Computed values

rhombohedral MnPtTe (R3m) | DFT (r2SCAN) | magnetic moment: 0.0 μB/atom
tetragonal MnCu2Zn (P4/mmm), -1.5% biaxial strain in the (001) plane | hybrid DFT (HSE06) | magnetic moment: 0.0 μB/atom
cubic Rb2MnFeC6N6 (Fm-3m), +1% uniaxial strain along [111], other dimensions held | DFT (PBEsol) | magnetic moment: 0.1 μB/atom
monoclinic Fe4PtMn3 (C2/m) | DFT (r2SCAN) | magnetic moment: 2.5 μB/atom
UPtAs2 (P4/nmm) | DFT (r2SCAN) | magnetic moment: 0.5 μB/atom
tetragonal RuFe2AlC (P4/mmm) | DFT (PBEsol) | magnetic moment: 0.6 μB/atom
tetragonal RbMnS2 (I-4m2) | DFT (PBEsol) (remark: not the ground state) | magnetic moment: 1.0 μB/atom
cubic RuZn (Pm-3m) | vdW-DF-cx (remark: doubtful) | magnetic moment: 0.3 μB/atom
Heusler MnCo2Si (Fm-3m), +1.6% biaxial strain in the (001) plane | DFT (PBEsol) | magnetic moment: 1.2 μB/atom; vs expt.: unstrained MnCo2Si (Fm-3m): saturation moment per atom = 1.235 μB (polycrystal, 4.2 K, magnetisation at 70 kOe)
orthorhombic Cs2CuVO4 (Cmc21) | DFT (r2SCAN) | magnetic moment: 0.0 μB/atom
monoclinic RhSeSO8 (Cm), at 2 GPa | HSE06+D3(BJ) | magnetic moment: 0.1 μB/atom
tetragonal Sc3CoCu2 (P4/mmm) | DFT (PBEsol) | magnetic moment: 0.0 μB/atom
monoclinic C2H8CoN2O4Te2 (P21/c), at 8 GPa | rVV10 | magnetic moment: 0.1 μB/atom
Mn3Cr5Fe3Si5 (R3m), +1.5% biaxial strain in the (0001) plane | DFT (r2SCAN) (remark: doubtful) | magnetic moment: 1.4 μB/atom
hexagonal ZrMn6Ge6 (P6/mmm), spins parallel | WC | magnetic moment: 0.9 μB/atom
hexagonal AgMnS2 (P63/mmc), on the lattice of AgNiS2 | hybrid DFT (HSE06) | magnetic moment: 0.5 μB/atom
tetragonal MoCrPt6 (P4/mmm) | DFT (r2SCAN) | magnetic moment: 0.6 μB/atom
CuCo3Al2 (P4/mmm), on the lattice of TiCo3Al2 | DFT-LDA | magnetic moment: 0.2 μB/atom
tetragonal Y3Co2Zn (P4/mmm) | PBEsol+SOC | magnetic moment: 0.1 μB/atom
tetragonal Ta5WCo4 (P4/mmm), on the lattice of Ta5WMo4 | DFT (PBEsol) | magnetic moment: 0.7 μB/atom
cubic Fe3Ge (Fm-3m) | DFT (r2SCAN) | magnetic moment: 1.7 μB/atom; vs expt.: saturation moment per atom = 1.323 μB (saturation magnetisation)
EuPd3B (Pm-3m) | hybrid DFT (HSE06) | magnetic moment: 1.4 μB/atom
cubic SrNi3O4 (Pm-3n), on the lattice of CaNi3O4 | DFT (r2SCAN) | magnetic moment: 0.2 μB/atom
hexagonal MnCoSn2 (P6/mmm), spins parallel | v2-sregTM | magnetic moment: 0.5 μB/atom
tetragonal Mn2Ga5 (P4/mbm), +3.6% biaxial strain in the (110) plane, other dimensions held | DFT (r2SCAN) | magnetic moment: 0.9 μB/atom; vs expt.: unstrained Mn2Ga5 (P4/mbm): saturation moment per atom = 0.3871 μB (magnetisation measurement)
D019 Fe3Ga (P63/mmc), spins up-up-down | DFT (PBEsol) (remark: doubtful) | magnetic moment: 0.3 μB/atom
orthorhombic Mn2Zn3Al3 (Pmmm) | DFT (PBEsol) | magnetic moment: 0.6 μB/atom
monoclinic HfZr2VN4 (Cm), -0.75% uniaxial strain along [100] | DFT (r2SCAN) | magnetic moment: 0.0 μB/atom
orthorhombic Ca2GdIr (Cmcm) | HSE03 | magnetic moment: 1.8 μB/atom
triclinic MnAu2Ag6 (P-1) | hybrid DFT (HSE06) | magnetic moment: 0.5 μB/atom
tetragonal Ti3MnFe2 (P4/mmm) | AM05 (remark: doubtful) | magnetic moment: 0.1 μB/atom
tetragonal Fe4PdPtB4 (P4/m), spins alternating (001) planes | DFT-LDA | magnetic moment: 0.0 μB/atom